Computed values

Calculations on V3Mn3Tl4O12 (space group No. 22) with PBE+U yield a net magnetization of 0.31 Bohr magnetons per atom.
With PBEsol, we obtain for ordered SnSe0.5Te0.5 (space group No. 166) a mass per unit volume of 6.442 g/cc, a mean distance to the closest neighbouring atom of 3.025 Å, a lattice parameter along the a axis of 4.332 Å, a unit-cell edge length c of 21.12 Å and an average distance from the Sn site to its 6 nearest neighbors of 3.060 Å.
With EAM (force field), we obtain for Ta3W5 (space group No. 47) (remark: without LO-TO splitting) a highest phonon wavenumber at q = 0 (without LO–TO splitting) of 211 cm^-1.
Calculations on hexagonal K3Sb (+1% biaxial strain in the (0001) plane) with PBE yield a calculated Eg^dir of 0.455 eV. As measured, K3Sb (hexagonal, P63/mmc) has a band gap of 1.1 eV (n-type photocathode).
Calculations on chalcopyrite AgAlTe2 (+1.5% biaxial strain in the (001) plane) with SevenNet-l3i5+D3(BJ) (machine-learned potential) yield a strain energy Es of 1.345 meV per atom and a mean in-plane normal stress in the tension-positive convention of 0.477 GPa.
With PBEsol, we obtain for TaNbCo6 (space group P4/mmm) (-1% uniaxial strain along [100]) a near-Fermi-level density of states (DOS, window half-width ≈ 0.2 eV) of 0.986 states/eV per atom, a strain energy Es of 1.116 meV per atom and a uniaxial stress σ (positive in tension) of -2.868 GPa.
Calculations on TiCrRu2N2 (space group No. 99) with PET-OMat-S (machine-learned potential) (remark: without LO-TO splitting) yield a highest phonon wavenumber at q = 0 (without LO–TO splitting) of 625 cm^-1.
Calculations on Cd2SeSO8 (space group Amm2) (+0.8% biaxial strain in the (001) plane) with PBE+D3(BJ) yield a volume of 14.1 Å³ per atom.
With PBE, we obtain for TaWN2 (space group No. 44) (+0.5% biaxial strain in the (001) plane) a volume of 10.7 Å³ per atom.
Calculations on CoPd (space group No. 166) (+1.5% biaxial strain in the (10-10) plane, other dimensions held) with PBEsol yield a net magnetization of 1.12 Bohr magnetons per atom. Experimentally, unstrained CoPd (Fm-3m) has a saturation moment per atom of 1.16 μB (extrapolated to 0 K and infinite field, magnetic induction).
With RPBE, we obtain for Sc5YN6 (space group No. 10) (remark: doubtful: the gap is so narrow that the bands may be crossed or inverted) a calculated Eg^dir of 0.088 eV.
With PET-OMAD-S (machine-learned potential), we obtain for Li2TaSbO6 (space group No. 146) (+1% biaxial strain in the (0001) plane) a volume of 10.6 Å³ per atom.
Calculations on WSnSe4 (space group No. 187) (on the lattice of WSnS4) with rev-vdW-DF2 yield a softest optical mode frequency at q = 0 (negative if unstable) of 36.64 cm^-1.
Calculations on ordered In0.5Ga0.5P (space group No. 31) (+1% uniaxial strain along [100]) with GFN1-xTB (tight binding) yield a volume of 24.1 Å³ per atom.
Calculations on 3C-SiC (space group F-43m) with PBEsol yield a ΔE relative to P3m1 of 0.74 meV per atom.
With PBE, we obtain for FeB-type TiSi (space group No. 62) (-1.2% biaxial strain in the (100) plane) a calculated band-gap energy of 0.00 eV. Experimentally, unstrained TiSi (Pnma) has a band gap of 0 eV (metallic, no gap).
Calculations on SnN (space group Fm-3m) with WC yield a near-Fermi-level density of states (DOS, window half-width ≈ 0.2 eV) of 0.456 states/eV per atom and a mean carrier speed at the Fermi energy of 8.110 10⁵ m/s.
Calculations on V4CN3 (space group No. 156) (-2.25% uniaxial strain along [11-20]) with PBE yield a near-Fermi-level density of states (DOS, window half-width ≈ 0.2 eV) of 0.708 states/eV per atom, a strain energy Es of 2.042 meV per atom and a uniaxial stress σ (positive in tension) of -2.836 GPa.
Calculations on ordered PdIrGe0.5Si1.5 (space group No. 6) with PBE yield a formation energy from the elements of -0.56 eV atom⁻¹.
Calculations on TiWRh3Co3 (space group No. 115) with PBEsol (remark: doubtful: it includes the strain energy of another functional's geometry) yield a formation energy from the elements of -0.33 eV atom⁻¹.
Calculations on RuNiGeSi (space group No. 99) with PBE (remark: doubtful: it includes the strain energy of another functional's geometry) yield a formation energy from the elements of -0.27 eV atom⁻¹.
Calculations on Cu (space group No. 225) with LDA yield a near-Fermi-level density of states (DOS, window half-width ≈ 0.2 eV) of 0.289 states/eV per atom, a mean carrier speed at the Fermi energy of 11.09 10⁵ m/s, a GH of 64.19 GPa, an isotropic Young's modulus in the Voigt–Reuss–Hill (VRH) scheme of 173.0 GPa, a c11 of 233.1 GPa and a c12 of 166.9 GPa. Measurements on it find a shear modulus of 46 GPa (fcc), a Young's modulus of 130 GPa (soft), a C11 of 168.3 GPa (single crystal, 298 K) and a C12 of 121.4 GPa (A1, single crystal, 298 K, adiabatic).
Calculations on hcp Au (+1.6% biaxial strain in the (11-20) plane) with PBE yield a lattice strain Δd/d0 of the (11-20) planes of -2.628 %.
With MACE-MPA-0 (machine-learned potential), we obtain for MoPO5 (space group No. 85) a volume of 12.5 Å³ per atom. Measurements on MoPO5 (Cc) find a volume of 12.23 Å³/atom (300 K, diffraction).
Calculations on InAlP2 (space group P-4m2) (+0.8% biaxial strain in the (001) plane) with LDA (remark: without LO-TO splitting) yield a highest phonon wavenumber at q = 0 (without LO–TO splitting) of 416 cm^-1.
Calculations on Hf3SnO8 (space group P4/mmm) with MACE-MPA-0 (machine-learned potential) yield a volume of 11.0 Å³ per atom.
With PET-OMAD-S (machine-learned potential), we obtain for V3Hf2Ta3C8 (space group No. 6) (+3% biaxial strain in the (100) plane) a strain energy Es of 33.30 meV per atom and a mean in-plane normal stress in the tension-positive convention of 16.23 GPa.
With LDA, we obtain for MoReC2S2 (space group No. 10) a formation energy from the elements of 0.44 eV atom⁻¹.
With PBEsol, we obtain for TiTaCo8Cu2 (space group No. 160) (-1% uniaxial strain along [0001]) a lattice parameter along the a axis of 4.613 Å, a unit-cell edge length c of 22.32 Å, a mass per unit volume of 10.02 g/cc, a mean distance to the closest neighbouring atom of 2.413 Å, a minimum first-shell coordination distance d_min of Cu of 2.659 Å and a longest center-to-vertex distance in the Cu coordination polyhedron of 2.828 Å.
Calculations on ordered Hf0.5Zr0.25Ti0.25O2 (space group No. 21) (+3.6% biaxial strain in the (001) plane) with PBE+SOC yield a volume of 14.1 Å³ per atom.
Calculations on Mn3NiCu2Al6 (space group No. 10) with SCAN yield a net magnetization of 0.66 Bohr magnetons per atom.
Calculations on Sn2OH2 (space group No. 12) with rev-vdW-DF2 yield a formation energy from the elements of -0.34 eV atom⁻¹.